DFT results

PBE0@PBE gives CdZn3Te4 [P3m1] (+1.2% biaxial strain in the (0001) plane) a theoretical energy gap of 2.5 eV. rev-vdW-DF2 gives MoReSe4 [P-6m2] a DOS within ~0.2 eV of E_F of 0.634 states/eV per atom. EAM (force field) gives Ni3Al4 [C2/m] (-2.4% uniaxial strain along [100]) an average volume per atom of 14 A^3/atom. PET-OMAD-S+D3(BJ) (machine-learned potential) predicts that YGaN2 [R-3m] has an E_f of -1.1 eV per atom. GFN1-xTB (tight binding) gives 19H-SiC (uniaxial strain ∥ [0001]: +3%) a theoretical energy gap of 2.2 eV. As measured, unstrained SiC (6H, P63mc) has a band gap of 3.03 eV (0 K, indirect). PBE+D2 gives TiO2 [Fd-3m] an average volume per atom of 24 A^3/atom. Measurements on TiO2 (P42/mnm) find a volume of 10.41 Å³/atom (diffraction). PBEsol gives corundum-type Ga2O3 (uniaxial strain ∥ [0001]: -1%) an electron effective mass of 0.23 m₀. In the lab, Ga2O3 (alpha (corundum, rhombohedral), R-3c) shows an electron mass of 0.316 m_e (film, along c, infrared ellipsometry). SCAN gives Nb3Mo4 [C2/m] a DOS within ~0.2 eV of E_F of 0.504 states/eV per atom. LDA predicts that MgZn2O3 [P3m1] (+0.75% (10-10) biaxial strain) has an electron effective mass of 0.23 m₀. TPSS predicts that LiPtAuGa [F-43m] has a DOS within ~0.2 eV of E_F of 0.328 states/eV per atom and an average Fermi velocity of 10.10 10⁵ m/s. r2SCAN+rVV10 predicts that PdAu [R-3m] (-1.5% (10-10) biaxial strain) has a DOS within ~0.2 eV of E_F of 0.581 states/eV per atom, an average Fermi velocity of 5.417 10⁵ m/s, a strain-induced change in total energy of 5.375 meV per atom and an average of the two in-plane principal stresses (tension taken as positive) of -3.609 GPa. SevenNet-l3i5 (machine-learned potential) gives Gd2O3 [P-4m2] an average volume per atom of 17 A^3/atom. Experimentally, Gd2O3 (Ia-3) has a volume of 15.70 Å³/atom (diffraction).